* Mn2Ga2Si [P-3m1], (0001) surface, 10.0 Å film: HSE06 (remark: doubtful) vacuum work function 4.93 eV
* NiCuS4, sheet: r²SCAN+rVV10 vacuum work function 5.12 eV
* VHf3NbC5, thin film exposing the (010) face, roughly 9 angstroms thick, using the ordered phase's crystallographic axes, outermost niobium atoms replaced by tungsten: r2SCAN vacuum work function 3.65 eV
* Z phase (NbCrN), (110)-oriented surface, film thickness 6.4 Å: PBEsol vacuum work function 3.83 eV
* HfZrCN [P3m1], (11-20) surface, 4.8 Å film: HSE06 vacuum work function 3.30 eV
* LuAlSi [Cmcm], (100) surface, 7.9 Å film: r²SCAN+SOC vacuum work function 3.78 eV
* SrIr4Ga2Ge4, thin film exposing the (001) face, roughly 9 angstroms thick, using the ordered phase's crystallographic axes, outermost germanium atoms replaced by silicon: r2SCAN vacuum work function 4.71 eV
* Y2BiTe(11-20) slab [R-3m], film thickness 8.7 Å: PBEsol vacuum work function 3.52 eV
* HfRh2Al5 [I4/mmm], (100) surface, 8.1 Å film: r2SCAN vacuum work function 4.58 eV
* ScInAl, thin film exposing the (11-20) face, thickness ~14 Å, Ga replacing the outermost Al atoms: HSE06 vacuum work function 4.21 eV
* VSe2 [Cmce], ultrathin sheet, layer count 2: rVV10 vacuum work function 5.45 eV [experiment: VSe2 (P-3m1): work function = 5 eV (film, 1 layer, 300 K, synchrotron photoemission)]
* Zr2Nb, (100) film, about 8 Å thick, with Ta for the outermost Nb: v2-sregTM vacuum work function 3.43 eV
* Mg3Pd3Ga2(001) slab [Cmcm], film thickness 6.5 Å: r2SCAN vacuum work function 4.27 eV
* WV3Se8 [Cm], ultrathin sheet, layer count 1: LDA (remark: doubtful) vacuum work function 5.65 eV
* ScPd5Ag2 [I4/mmm], (100) surface, 9.9 Å film: WC vacuum work function 4.51 eV
* Y2AuAg3(110) slab [P4mm], film thickness 5.2 Å: HSE06 vacuum work function 3.24 eV
* Ca2AuGa(010) slab [Amm2], film thickness 4.1 Å: LDA vacuum work function 2.60 eV
* SrAu6Si(10-10) slab [R-3m], film thickness 5.8 Å: r²SCAN+rVV10 vacuum work function 4.39 eV
* HfSTe, ultrathin sheet: PBEsol vacuum work function 5.07 eV
* Mg4NiAu2(10-10) slab [R-3m], film thickness 3.9 Å: r2SCAN vacuum work function 3.55 eV
* ZrNbN(110) slab [P4/nmm], film thickness 9.3 Å: PBEsol vacuum work function 3.75 eV
* WMoC(10-10) slab [P-3m1], film thickness 10.5 Å: HSE06 vacuum work function 3.73 eV
* TiV2C2, thin film exposing the (11-20) face, roughly 7 angstroms thick, using the ordered phase's crystallographic axes, outermost titanium atoms replaced by molybdenum: HSE06 (remark: doubtful) vacuum work function 3.85 eV
* SrMgHfPt2(100) slab [I-4m2], film thickness 6.5 Å: HSE06 vacuum work function 3.45 eV